Calculated properties

compound  symmetry  system  theory  remark  highest-frequency Γ mode without LO–TO splitting [cm^-1]  measured
SnO2  Pnma  -  PBEsol  without LO-TO splitting  622  SnO2 (rutile, P42/mnm): highest zone-centre phonon = 776 cm⁻¹ (single crystal, B2g, Raman)
omega-niobium metal  -  +1.5% uniaxial deformation along [1-100]  HSEsol  without LO-TO splitting  206  -
Mg2Cd2HgSe5  No. 44  -  PBEsol  without LO-TO splitting  285  -
Cd3Zn3S2Te4  No. 156  applied [1-100]–[0001] shear of +3.38%  r2SCAN  without LO-TO splitting  312  -
Ir2PtNi  No. 119  ε_biax = -0.75% in the (001) plane  PET-OMat-S (machine-learned potential)  without LO-TO splitting  221  -
NbOClBr2  No. 5  -  r2SCAN+D3(BJ)  without LO-TO splitting  650  -
SiSn  P63mc  -1% biaxial strain in the (0001) plane  r2SCAN  without LO-TO splitting  357  -
Sn2In2Te5  No. 164  -  LDA  without LO-TO splitting  147  -
BaLaCu2Sn2  No. 164  -  PBEsol  without LO-TO splitting  165  -
InGa2AlN2As2  No. 6  at a pressure of 4 GPa  PET-OMat-S (machine-learned potential)  without LO-TO splitting  565  -
zinc-blende cuprous bromide  -  -  SOGGA  without LO-TO splitting  151  highest zone-centre phonon = 138 cm⁻¹ (single crystal, 80 K, Raman)
Ga2Al3O8  C2/m  -  HSE06  without LO-TO splitting  788  -
BaMg4Ge3  P4/mmm  -  r2SCAN  without LO-TO splitting  314  -
Co2HfSi2  I4/mmm  +1.5% biaxial strain in the (100) plane, other dimensions held  HSE06  without LO-TO splitting  500  -
Ba4Ge3O10  No. 139  -0.75% uniaxial deformation along [110]  PET-MAD-S 1.6+D3(BJ) (machine-learned potential)  without LO-TO splitting  613  -
ScGa2Al2N5  No. 160  ε_biax = +1% in the (0001) plane  PET-OMat-S (machine-learned potential)  without LO-TO splitting  751  -
PdNi5  Cmmm  -  EAM (force field)  without LO-TO splitting  293  -
Sr2Cu2CdO2Se2  I4/mmm  -  PBEsol  without LO-TO splitting  609  -
AlSiTe  No. 166  -  LDA  without LO-TO splitting  486  -
AgPdIn2Bi2  F222  -  HSE06  without LO-TO splitting  146  -
PdTeSe  P21/c  -  rVV10  without LO-TO splitting  186  -
FeGa  No. 221  -  PET-OMat-S (machine-learned potential)  without LO-TO splitting  251  -
Ga2AlBP4  No. 38  -3% uniaxial deformation along [010]  r2SCAN  without LO-TO splitting  641  -
AlIn3S2Se4  No. 8  -  HSE06  without LO-TO splitting  477  -